Computed values

PBEsol gives ZrRuAu2 in P4/mmm, #123 a computed band gap E_g of 0.00 eV.
OFR2 predicts that Na2SnZrTe4 in P2/m, #10 has an E_form of -0.83 eV per atom.
LDA gives ZrCoNiSi2 in I-4m2, #119 (+2% uniaxial deformation along [001], cell otherwise fixed) a total magnetic moment per atom of 0.14 μB/atom.
r²SCAN predicts that HfSn2GeO8 in Cmm2, #35 has a lowest ω_opt(Γ) (< 0 if imaginary) of 98.66 cm-1, a mean clamped-ion dielectric constant of 4.191 and a n_avg (long-wavelength limit, mean over directions) of 2.047.
r2SCAN+rVV10 predicts that HgIn2Se2Te2 in C2, #5 has a volume per atom of 32.0 Å3/atom.
PET-OMAD-S (machine-learned potential) predicts that MgZnHg2S4 in I-42m, #121 has an arithmetic mean of the Voigt and Reuss shear moduli of 19.24 GPa, a VRH-averaged elastic modulus E of 52.30 GPa, a C11 of 78.25 GPa, a C12 of 54.79 GPa, a C13 of 54.52 GPa and a C33 of 73.39 GPa.
When unstrained AlAs (F-43m) is measured, the volume is 22.67 Å³/atom (diffraction). r²SCAN predicts that B8 aluminium arsenide (ε_[0001] = +2%, uniaxial) has a volume per atom of 18.2 Å3/atom.
PBEsol gives Hf2TaMoC4 in I4/mmm, #139 an E_form of -0.66 eV per atom.